Q: What does LDA give for ReNi7 in Fm-3m?
A: The magnetic moment is 0.1 μB per atom.

Q: What does OFR2 give for NiAg2Cu4 in R3m, rhombohedral?
A: The magnetic moment is 0.0 μB per atom.

Q: What does r²SCAN+rVV10 give for Mn3Cr5Fe3Si5 in R3m, rhombohedral ((0001) biaxial strain, ε_∥ = +3%, ε_⊥ = 0) (remark: doubtful)?
A: The magnetic moment is 1.4 μB per atom.

Q: What does PBEsol give for NaTbO2 in I41/amd, tetragonal?
A: The magnetic moment is 1.5 μB per atom.

Task: estimate the MS-B86bl result for MoIr2Co in Amm2, orthorhombic.
Answer: magnetic moment 0.3 μB per atom

Q: What does vdW-DF-C09 give for PdNO2F6 in Cmmm?
A: The magnetic moment is 0.1 μB per atom.

Task: estimate the r²SCAN+rVV10 result for Fe2AsI in R3m, rhombohedral (at a pressure of 6 GPa).
Answer: magnetic moment 1.2 μB per atom

Q: What does PBEsol give for CeV2 in P6/mmm, hexagonal (at the lattice parameters of LuV2)?
A: The magnetic moment is 0.2 μB per atom.

Task: estimate the LAK result for Ti3Cu4 in I4/mmm.
Answer: magnetic moment 0.1 μB per atom

Task: estimate the PBEsol result for Cr8InGa in P4/m (+4.5% shear strain between [110] and [001]).
Answer: magnetic moment 0.0 μB per atom

Task: estimate the r2SCAN result for LaFe in Cmcm, orthorhombic.
Answer: magnetic moment 0.8 μB per atom

Task: estimate the PBEsol result for CaRhCoP2 in I-4m2, tetragonal (+1.5% biaxial strain parallel to (100)).
Answer: magnetic moment 0.1 μB per atom

Q: What does GAM give for HfMnCoPt in Pmmm, orthorhombic (at the lattice parameters of VMnCoPt)?
A: The magnetic moment is 0.9 μB per atom.

Task: estimate the PBEsol result for RuCo3Ag in R3m.
Answer: magnetic moment 0.9 μB per atom

Task: estimate the rVV10+U result for NaHoO2 in R-3m.
Answer: magnetic moment 1.0 μB per atom

Task: estimate the AM05 result for MnCoGe in I4mm, tetragonal.
Answer: magnetic moment 0.9 μB per atom
When MnCoGe (orthorhombic TiNiSi-type, Pnma) is measured, the saturation moment per atom is 1.287 μB (literature measurement).

Task: estimate the HSE06 result for Ru2CoNi2Al3 in R3m, rhombohedral (uniaxial strain ε = +2% along [1-100]) (remark: doubtful: the cells may be in different spin or electronic states, so their differences needn't come from the stated change).
Answer: magnetic moment 0.4 μB per atom

Q: What does SCAN+rVV10 give for Mn3NiAl4 in Pmmm, orthorhombic?
A: The magnetic moment is 1.2 μB per atom.

Q: What does PBEsol give for TaTi3Co12 in Immm, orthorhombic (at a pressure of 1.5 GPa)?
A: The magnetic moment is 0.7 μB per atom.

Q: What does r2SCAN give for Fe5CoNi in R3m, rhombohedral?
A: The magnetic moment is 2.4 μB per atom.

Task: estimate the r²SCAN+SOC result for Mn3Ir in Pm-3m, cubic.
Answer: magnetic moment 3.1 μB per atom

Q: What does PBEsol give for CrAg3 in I4/mmm?
A: The magnetic moment is 0.0 μB per atom.

Task: estimate the LDA result for Fe3Ge2 in R-3m, rhombohedral (120-degree spin ordering).
Answer: magnetic moment 0.0 μB per atom
Experiment gives Fe1.5Ge (alloy, Ni2In type, P63/mmc) a saturation moment per atom of 0.84 μB.

Task: estimate the r2SCAN result for ZrNbMn2 in I41/amd, tetragonal (ferromagnetic (001) sheets with alternating magnetization).
Answer: magnetic moment 0.0 μB per atom